Calculated properties

Within GGA-PBEsol, ScPt2Ni (space group P4/mmm) is found to have a density of states within about 0.2 eV of the Fermi energy of 0.747 states/eV per atom, an average electron speed at the Fermi level of 3.075 10⁵ m/s, a spin polarization P close to the Fermi level of -28.94 %, a shear modulus (VRH average) of 99.26 GPa, a Hill-averaged Young's modulus of 256.6 GPa and a C11 of 303.5 GPa.
Ba3SrZn2Bi2Sb2 (space group Pm) was studied in HSE06, where its enthalpy of formation equals -0.92 eV/atom.
AuCu I (-1.6% uniaxial deformation along [001]) was studied in GGA-PBEsol, where its minimum optical phonon frequency ω_min at the Γ point (imaginary modes negative) equals 148.8 cm^-1.
Eu2Ag2Al (space group Immm) was studied in GGA-PBEsol, where its theoretical density equals 7.546 g/cm³, its mean distance to the closest neighbouring atom equals 2.883 Å, its cell length a equals 4.522 Å, its b-axis lattice constant equals 5.783 Å and its mean distance d_avg of the 15 nearest atoms from the Eu site equals 3.468 Å.
Within HSE06, cobalt(III) bromide (space group C2/m) is found to have a theoretical min. direct gap of 2.623 eV.
Ag2HgSiSeTe3 (space group Cm) was studied in HSE06, where its theoretical band gap equals 0.85 eV.
Within HSE06, CaAg2GeS4 (space group I222) (-0.75% uniaxial deformation along [100]) is found to have a cell length a of 6.765 Å, a b-axis lattice constant of 7.135 Å, a unit-cell parameter c of 7.432 Å, a theoretical density of 4.228 g/cm³, a mean distance to the closest neighbouring atom of 2.365 Å and a distance from calcium to the closest atom in its first coordination shell of 2.874 Å.
Sn7Se5Te2 (space group R-3m) (on the lattice of Pb7Se5Te2) was studied in GGA-PBEsol (remark: without LO-TO splitting), where its highest-frequency Γ mode without LO–TO splitting equals 137 cm^-1.
YAgTeSe (space group Cmm2) was studied in CAM-B3LYP, where its theoretical band gap equals 4.00 eV.
Within PBEsol on HSE06 bands+SOC, SrHfN2 (space group P4/nmm) is found to have a spherically averaged electron mobility μn (300 K) of 75.31 cm² V⁻¹ s⁻¹, a basal-plane electron mobility at 300 K of 112.9 cm² V⁻¹ s⁻¹ and an electron mobility parallel to c at 300 K of 0.120 cm² V⁻¹ s⁻¹.
Al4NSb3 (space group I-42m) was studied in GGA-PBEsol, where its V/N equals 22.7 Å^3/atom.
Cs3AuI2 (space group I4/mmm) was studied in HSE06, where its V/N equals 57.5 Å^3/atom.
Within GGA-PBEsol, TaV2MoO6 (space group R3) (at 5 GPa) (remark: doubtful: it relaxed to a cell whose proportions differ from the given one's by over 8%) is found to have a minimum optical phonon frequency ω_min at the Γ point (imaginary modes negative) of 150.7 cm^-1.
Within HSE06, GaAlN2 (space group Cm) is found to have a V/N of 10.9 Å^3/atom.
Within HSEsol, aluminum antimonide (space group P6_3/mmc) ((0001)-plane biaxial strain: -1%) is found to have a V/N of 22.4 Å^3/atom. As measured, unstrained AlSb (F-43m) has a volume of 28.86 Å³/atom (diffraction).
Within r²SCAN, VCu3 (space group Fm-3m) is found to have an enthalpy of formation of 0.16 eV/atom.
K6OTe2 (space group Fm-3m) was studied in r²SCAN, where its V/N equals 33.8 Å^3/atom.
Within GGA-PBEsol, LuIr (space group P6_3/mmc) (+2.4% uniaxial deformation along [0001]) is found to have a theoretical band gap of 0.00 eV.
YHfAl (space group P4/nmm) was studied in MACE-MPA-0 (machine-learned potential), where its C44 equals 26.88 GPa, its νH equals 0.335, its aggregate compressional wave velocity VP equals 4.098 km s⁻¹, its polycrystalline shear wave velocity equals 2.040 km s⁻¹ and its elastic Debye temperature θD equals 235.1 K.
Within r2SCAN-L, BaRhAl2 (space group R-3m) is found to have a density of states within about 0.2 eV of the Fermi energy of 0.737 states/eV per atom and an average electron speed at the Fermi level of 4.846 10⁵ m/s.
Within HSE06, Sr2ScWS3O3 (space group Cm) is found to have an enthalpy of formation of -2.19 eV/atom.
HgIn4Sb4S (space group R3m) (+1% uniaxial deformation along [1-100]) was studied in HSE06, where its theoretical band gap equals 0.15 eV.
AgAu2InSb2 (space group P-4m2) was studied in PET-OMat-S (machine-learned potential) (remark: without LO-TO splitting), where its highest-frequency Γ mode without LO–TO splitting equals 126 cm^-1.
RbKBaSrBr6 (space group R3) was studied in GGA-PBEsol, where its B0 equals 17 GPa.